Y₂BiSe₄ (Imma) / r2SCAN / mean atomic volume: 29 Å³ per atom
CrC₂O₄F₆ (R3̄m) / r2SCAN+rVV10 / mean atomic volume: 15 Å³ per atom
L12-ordered AgAu₃ / r2SCAN / mean atomic volume: 17 Å³ per atom
Cu₂Te (P3̄m1) / r2SCAN+rVV10 / mean atomic volume: 19 Å³ per atom
GdAu₃O₆ (C2/c) / HSEsol / mean atomic volume: 13 Å³ per atom
Ca₂Ta₂O₆F (Fd3̄m) / r2SCAN / mean atomic volume: 13 Å³ per atom [lab value: volume = 12.86 Å³/atom (diffraction)]
Be₃Hf₂O₇ (P4̄2₁m) / r2SCAN / mean atomic volume: 9 Å³ per atom
LiZrNiIn (F4̄3m) / HSE06 / mean atomic volume: 16 Å³ per atom